Computed values

Y4Cu4O4Se3S (space group I4mm) / PBEsol / volume per atom 15.5 Å³ per atom
Cs4BeP2 (space group R-3m) / MS2 / volume per atom 40.5 Å³ per atom
orthorhombic LiScRu2O6 (lithium scandium ruthenium oxide) (space group No. 26) / PBEsol / volume per atom 9.9 Å³ per atom
monoclinic AsSe2 (space group No. 12) / r2SCAN+D3(BJ) / volume per atom 24.7 Å³ per atom
monoclinic AuO (gold oxide) (space group No. 14) / r2SCAN / volume per atom 14.8 Å³ per atom
monoclinic intermetallic MgAu2Zn5 (space group No. 12) / HSE06 / volume per atom 16.7 Å³ per atom
CaBi2O6 (space group P-31m) / HSE06 / volume per atom 14.7 Å³ per atom
trigonal dicesium cerium hexachloride (space group No. 164) / PBEsol / volume per atom 31.9 Å³ per atom [measured: volume 32.48 Å³/atom (diffraction)]
tetragonal AgRa2ReS5O (space group No. 107) / PBEsol / volume per atom 22.1 Å³ per atom
tetragonal intermetallic Hf2PdAu3 (space group No. 99) / MACE-MPA-0 (machine-learned potential) / volume per atom 18.2 Å³ per atom
orthorhombic Sc2Ti6AsP3 (space group No. 38) / r2SCAN / volume per atom 16.0 Å³ per atom
tetragonal intermetallic Zr2NbBi (space group No. 123) / MACE-MPA-0 (machine-learned potential) / volume per atom 22.2 Å³ per atom